1. monoclinic Pb2ZrSnO6 in Cm, #8: PBE modulus of rigidity (Hill average) 57.33 GPa, E_Hill 147.6 GPa, Poisson's ratio (Hill) 0.287, longitudinal wave velocity of the polycrystalline aggregate 4.866 km s⁻¹, transverse wave speed cT in a polycrystalline solid 2.657 km s⁻¹
2. corundum-type gallium oxide: PBE V/N 10.2 Å³/atom; vs experimental value: Ga2O3 (C2/m): volume 10.44 Å³/atom (273 K, diffraction)
3. LaSbTe in P4/nmm: PBE length of lattice vector a 4.424 Å, c-axis lattice parameter 9.642 Å, density ρ 6.834 g/cm3, average nearest-neighbor distance 3.214 Å, shortest bond length from Te to its first coordination sphere 3.257 Å, d_max from Te to its first coordination shell 3.388 Å; vs experimental value: a = 4.399, c = 9.566 Å (single crystal, 273 K, single-crystal X-ray diffraction)
4. orthorhombic WNb in Cmmm, #65, in the WMo lattice: r2SCAN transverse wave speed cT in a polycrystalline solid 2.663 km s⁻¹, Debye temperature from elastic wave velocities 356.2 K
5. trigonal MnFe2CoGe2 in P3m1, #156: PBEsol magnetic moment 0.67 μB per atom
6. rhombohedral La2Au4CdGe in R-3m, #166, (10-10) biaxial strain, ε = +1.6%: PET-OMat-S (machine-learned potential) V/N 23.8 Å³/atom
7. monoclinic GaAl5P6 in Cm, #8, uniaxial strain ε = -0.8% along [010]: PBEsol length of lattice vector a 20.13 Å, unit-cell edge length b 3.837 Å, c-axis lattice parameter 6.709 Å, density ρ 2.658 g/cm3, average nearest-neighbor distance 2.361 Å, shortest bond length from Al to its first coordination sphere 2.361 Å
8. ScInN2 in R-3m, -0.75% uniaxial strain along [0001]: PBE static dielectric constant 48.3
9. TaMo2 in I4/mmm, on the lattice of WMo2: PBE near-Fermi-level density of states (DOS, window half-width ≈ 0.2 eV) 0.420 states/eV per atom, direction-averaged ωp 7.252 eV, Drude ħω_p (ab-plane component) 7.442 eV, bare c-axis plasma frequency ωp,c 6.856 eV, orientationally averaged ρλ figure of merit 8.606 10⁻¹⁶ Ω m², ab-plane ρ × λ 8.258 10⁻¹⁶ Ω m²
10. In3AlP4 in Amm2, -2% uniaxial strain along [010]: PBE harmonic average of the effective mass of holes over crystal directions 0.209 m_e, E(ε) − E(0) 2.971 meV atom⁻¹, σ (uniaxial, tension positive) -1.910 GPa
11. hexagonal CaCd9Co2 in P6/mmm, #191: rSCAN calculated bandgap 0.00 eV
12. ScInO3 in R32, +2% biaxial strain in the (0001) plane, other dimensions held: r2SCAN me* 0.36 m_e
13. WSnS2Te2 in Imm2, -0.5% biaxial strain in the (100) plane: PBEsol V/N 27.4 Å³/atom
14. Ga2InP3 in P3m1, -2.25% biaxial strain in the (0001) plane, other dimensions held: GLLB-SC me* 0.35 m_e
15. rhombohedral LuBiAl2O6 in R32, #155: PBE calculated bandgap 2.61 eV
16. Pt5InP in P4/mmm, +0.75% biaxial strain in the (001) plane: PBEsol lattice strain Δd/d0 of the (001) planes -0.703 %
17. rhombohedral PbSiAs2 in R3m, #160: r²SCAN+rVV10 calculated direct gap Eg,dir 0.474 eV
18. Cu2Se in Pn-3m: PBE+U bulk modulus B0 44 GPa
19. Nb2Cd3Sb4 in P-43m: LDA near-Fermi-level density of states (DOS, window half-width ≈ 0.2 eV) 0.787 states/eV per atom
20. monoclinic ordered In0.75Al0.25N in Pm, #6, (100) biaxial strain, ε = +0.75%: PBE+D3 me* 0.08 m_e
21. monoclinic CrTi2HfN4 in P2/m, #10: PET-OMat-S (machine-learned potential) formation enthalpy -1.42 eV per atom
22. orthorhombic MoRu2IrO8 in Cmm2, #35: PBE (remark: doubtful: it includes the strain energy of another functional's geometry) formation enthalpy -1.18 eV per atom
23. tetragonal PbGeO2 in P4/nmm, #129: LDA V/N 16.1 Å³/atom
24. hexagonal EuCo2Al9 in P6/mmm, #191: PBE V/N 17.4 Å³/atom; vs experimental value: volume 17.40 Å³/atom (293 K, diffraction)
25. monoclinic B6AlSb7 in Cm, #8, uniaxial strain ε = +2.4% along [100]: PBE d_max from Sb to its first coordination shell 2.621 Å, strain averaged over the two transverse directions -0.526 %
26. GeSi2O6 in C2, -1% biaxial strain in the (001) plane: PBEsol (remark: doubtful) harmonic average of the effective mass of holes over crystal directions 3.484 m_e
27. tetragonal FePtNi6 in P4/mmm, #123, (001) biaxial strain, ε = -3%: WC magnetic moment 0.81 μB per atom
28. orthorhombic MnNiZn2Te4 in Pmm2, #25, (001) biaxial strain, ε = -1%: PET-OMat-S (machine-learned potential) V/N 28.0 Å³/atom
29. orthorhombic SrCaHfMnO6 in Pmmm, #47, in the SrCaTiMnO6 lattice: PBEsol magnetic moment 0.30 μB per atom
30. AuSn8Sb in C222, +1.5% biaxial strain in the (001) plane, other dimensions held: PBE near-Fermi-level density of states (DOS, window half-width ≈ 0.2 eV) 0.499 states/eV per atom, E(ε) − E(0) 3.903 meV atom⁻¹, avg. in-plane stress (+ = tension) 1.419 GPa
31. orthorhombic SnSeO4 in Pnma, #62: HSE06@PBE calculated direct gap Eg,dir 4.163 eV
32. tetragonal ordered In0.625Sc0.375N in P-4, #81: SevenNet-l3i5 (machine-learned potential) modulus of rigidity (Hill average) 42.89 GPa, E_Hill 115.6 GPa, energy per atom referenced to the Cmm2 atomic arrangement -1.755 meV atom⁻¹